Formula	Symmetry	System	Functional	Calculated band gap [eV]	measured
germanium dioxide (GeO$_2$)	-	(001)-oriented film, thickness t ≈ 10 Å	SCAN+rVV10	2.5	-
iridium (Ir)	R$\bar{3}$m, No. 166	(10$\bar{1}$1)-oriented surface, 11.7 Å thin film	LDA	0.0	bulk Ir (phase not stated): band gap = 0 eV (metallic, no gap)
BaGa$_2$B$_2$O$_7$	R32, No. 155	-	r²SCAN	4.5	-
Mo$_2$Se$_3$Te	C2/m, No. 12	2D sheet, 2 ML	HISS+SOC	1.6	Mo2Se3Te (alloy, P63/mmc): optical gap = 1.42 eV (1 layer, photoluminescence peak)
GaAlNP (110)	Pmc2$_1$, No. 26	12.1 Å thin film	r2SCAN+D3(BJ)-ATM	1.6	-
titanium silver sulfide Ti$_3$AgS$_6$	R$\bar{3}$, No. 148	(11$\bar{2}$0)-oriented surface, 5.8 Å thin film	GGA-PBEsol	0.0	-
Ru3Co2Al5	P2/m	-	v2-sregTM	0.0	-
Pt8Pd	I4/mmm	(110) surface, 17.6 Å film	HSE	0.0	-
In-Ga compound InGa$_3$	-	(100)-oriented film, ~8 Å thick ({110} of the parent tetragonal lattice), outermost Ga replaced by Sn	HISS	0.0	-
Hf$_3$Ti$_2$NbCoSb$_2$	Amm2, No. 38	-	HSE	0.0	-
Pd-Au-Cu-Sn compound PdAuCuSn$_2$	P3m1, No. 156	(11$\bar{2}$0)-oriented surface, 4.4 Å thin film	HSE	0.0	-
W-Au compound WAu$_4$	I4/m, No. 87	-	r²SCAN	0.0	-